{"compound": "Li3Sr3P2Sb", "space_group": "P-62m", "method": "PET-OMAD-S (machine-learned potential)", "lowest optical phonon at the zone centre (negative if imaginary) [cm⁻¹]": 95.28, "mean lattice thermal conductivity at 300 K [W/(m K)]": 2.403, "lattice thermal conductivity across the c axis at 300 K [W/(m K)]": 1.964, "lattice thermal conductivity along the c axis at 300 K [W/(m K)]": 3.281, "mean lattice thermal conductivity at 300 K with a single isotope of each element [W/(m K)]": 2.413}
{"compound": "TiRuIrGa", "space_group": "F4̄3m", "method": "PBEsol+DMFT", "theoretical band gap [eV]": 0.00}
{"compound": "In₂Ga₃AlP₂As₄", "space_group": "P1", "method": "LDA", "mean electron mass [electron masses]": 0.06}
{"compound": "RbKO", "space_group": "F4̄3m", "method": "DD-r2SCANH", "theoretical band gap [eV]": 4.09}
{"compound": "V₂O₅", "space_group": "Fdd2", "experiment": "V2O5 (Pmmn): optical gap = 2.31 eV (powder, diffuse reflectance)", "method": "optB88-vdW", "theoretical band gap [eV]": 2.85}
{"compound": "NbW4Mo", "space_group": "C2/m", "system": "at 2 GPa", "method": "LAK", "density of states within about 0.2 eV of the Fermi level [states/eV per atom]": 0.344}
{"compound": "NbRuC", "space_group": "P3m1", "method": "GGA-PBEsol", "volume [Å³ per atom]": 12.6}
{"compound": "AuLiCuPSe₄", "space_group": "I4̄", "system": "+1% strain applied along the [001] axis", "method": "SCAN0", "theoretical band gap [eV]": 2.35}
{"compound": "Sr₂GeI₆", "space_group": "R3̄m", "method": "rVV10", "hole mass (harmonic mean over directions) [m_e]": 1.726, "shear modulus (Hill average) [GPa]": 7.64, "Young's modulus (Hill average) [GPa]": 19.73, "elastic constant C11 [GPa]": 29.54, "elastic constant C12 [GPa]": 9.81}
{"compound": "SrInGa", "space_group": "P3m1", "method": "HSE", "remark": "doubtful: it relaxed to a cell whose proportions differ from the given one's by over 8%", "density of states within about 0.2 eV of the Fermi level [states/eV per atom]": 0.427, "mean Fermi velocity [10⁵ m/s]": 6.046, "shear modulus (Hill average) [GPa]": 26.76, "Young's modulus (Hill average) [GPa]": 64.93, "elastic constant C11 [GPa]": 98.93, "elastic constant C12 [GPa]": 25.72}
{"compound": "2H delafossite AgAlO₂", "system": "+1.5% equibiaxial strain in (112̄0)", "method": "M06-2X", "theoretical smallest direct gap [eV]": 7.368}
{"compound": "Co₃RhSi₈", "space_group": "Pm3̄m", "method": "r²SCAN", "bulk modulus [GPa]": 197}
{"compound": "La3Zn2", "space_group": "Immm", "method": "PET-OMat-S (machine-learned potential)", "energy of formation [eV per atom]": -0.20}
{"compound": "CdI2-type SiS₂", "space_group": "P3̄m1", "method": "PBEsol on HSE06 bands with spin–orbit coupling", "electron mobility at 300 K (mean over directions) [cm²/(V s)]": 95.62, "electron mobility at 300 K (in the basal plane) [cm²/(V s)]": 137.9, "electron mobility at 300 K (along c) [cm²/(V s)]": 11.13, "hole mobility at 300 K (mean over directions) [cm²/(V s)]": 49.11, "hole mobility at 300 K (in the basal plane) [cm²/(V s)]": 71.36, "hole mobility at 300 K (along c) [cm²/(V s)]": 4.599}
{"compound": "Mg₂Cd₃Se₅", "space_group": "R3̄m", "method": "HSE", "theoretical smallest direct gap [eV]": 1.267}
{"compound": "RbKAu₂C₄", "space_group": "P4̄m2", "method": "GGA-PBEsol", "mean electronic relative permittivity": 4.194, "long-wavelength refractive index (mean over directions)": 2.048, "birefringence (extraordinary less ordinary index)": -0.416}
{"compound": "LiMgCuSn", "space_group": "F4̄3m", "method": "PET-OMAD-S (machine-learned potential)", "bulk modulus [GPa]": 61}
{"compound": "BaMg₂AgZn", "space_group": "I4mm", "method": "PET-OMat-S (machine-learned potential)", "volume [Å³ per atom]": 26.9}
{"compound": "BSeF", "space_group": "Amm2", "method": "rVV10", "remark": "without LO-TO splitting", "top optical phonon [cm⁻¹]": 1267}
{"compound": "In₅P₃As₂", "space_group": "Imm2", "method": "GFN1-xTB (tight binding)", "lowest optical phonon at the zone centre (negative if imaginary) [cm⁻¹]": 21.86}
{"compound": "Mg₂BeS₃", "space_group": "Cc", "method": "r²SCAN", "static permittivity": 6.9}
{"compound": "Cs₂Pd₂PtSe₄", "space_group": "Fmmm", "method": "r²SCAN", "density [g/cm³]": 6.157, "mean distance to the nearest neighbour [Å]": 2.768, "lattice constant a [Å]": 6.519, "lattice constant b [Å]": 11.37, "lattice constant c [Å]": 14.41, "mean distance from Pt to its 4 nearest neighbours [Å]": 2.468}
{"compound": "Heusler TiPd₂Sn", "method": "GGA-PBEsol", "energy of formation [eV per atom]": -0.64}
{"compound": "orthorhombic MgSiN₂", "system": "-1.2% strain applied along the [100] axis", "experiment": "unstrained MgSiN2 (wurtzite-derived orthorhombic, Pna21): highest zone-centre phonon = 1026 cm⁻¹ (powder, Raman)", "method": "r²SCAN", "remark": "without LO-TO splitting", "top optical phonon [cm⁻¹]": 970}
{"compound": "Sb₃ScSe₂S₂Te₂", "space_group": "Cm", "method": "LDA", "mean electron mass [electron masses]": 0.24}
{"compound": "ScAlRh₂", "space_group": "Fm3̄m", "system": "constrained to the ScZrRh₂ lattice", "method": "HSE", "lowest optical phonon at the zone centre (negative if imaginary) [cm⁻¹]": 138.8}
{"compound": "CdZrZn2", "space_group": "P4/mmm", "method": "r²SCAN", "volume [Å³ per atom]": 17.9}
{"compound": "Co₂NiAl", "space_group": "P4/mmm", "method": "OFR2", "remark": "doubtful: the cell and its end members may not have kept one structure", "energy of mixing from Ni3Al and Co3Al in the Pm-3m structure [meV/atom]": -0.882}
{"compound": "LaSb₂O₄Cl", "space_group": "P4/mmm", "system": "constrained to the LuSb₂O₄Cl lattice", "method": "Hartree-Fock", "theoretical smallest direct gap [eV]": 8.047}
{"compound": "SiO₂", "space_group": "C222₁", "system": "P = 6 GPa", "experiment": "SiO2 (C2221) at ambient pressure: volume = 15.08 Å³/atom (diffraction)", "method": "LDA", "volume [Å³ per atom]": 12.0}
{"compound": "grossite (CaAl₄O₇)", "experiment": "volume = 12.32 Å³/atom (diffraction)", "method": "r2SCAN+D4", "volume [Å³ per atom]": 12.3}
{"compound": "Ta₃Cr", "space_group": "Pm3̄n", "method": "PBEsol+SOC", "density of states within about 0.2 eV of the Fermi level [states/eV per atom]": 0.958, "largest spin moment on one atom [μB]": 1.539, "largest orbital moment on one atom, in size [μB]": 0.096}